Formula & Space group & System & Method & Remark & Result & experiment \\
\hline
EuNb$_{2}$O$_{6}$ & P4/mmm & - & MACE-MPA-0 (machine-learned potential) & - & formation energy -2.9 eV per atom & - \\
TaW$_{3}$S$_{8}$ & Pmm2 & - & GFN1-xTB (tight binding) & - & bulk modulus 63 GPa & - \\
Sr3HfRuO7 & #107 & +0.8% biaxial strain in the (001) plane & DFT (PBE) & - & volume 14 Å³ per atom & - \\
wurtzite GaP & P63mc & - & GW (G₀W₀@PBE) & - & calculated smallest direct gap 2.024 eV & GaP (P63mc): band gap = 2.19 eV (nanostructure, film, 10 K, photoluminescence excitation) \\
LaYTi$_{2}$S$_{6}$ & Fm$\bar{3}$m & - & SevenNet-0 (machine-learned potential) & without LO-TO splitting & highest zone-center phonon frequency 522 cm⁻¹ & - \\
GaSe (gallium monoselenide) & - & 2D form, +1.6% biaxial strain in its plane & DFT (PBE) & - & calculated smallest direct gap 1.584 eV & - \\
GaTe & - & sheet, +1.5% biaxial strain in its plane & DFT (r2SCAN) & - & hole mass (harmonic mean over directions) 1.534 m_e; energy relative to the unstrained cell 3.725 meV/atom; mean in-plane stress, positive in tension 1.141 N/m & - \\
Fe2PdNiB2 & Cm & +2.25% shear strain between [100] and [010] & PET-OMat-S (machine-learned potential) & - & energy relative to the unstrained cell 1.012 meV/atom; shear stress 1.494 GPa & - \\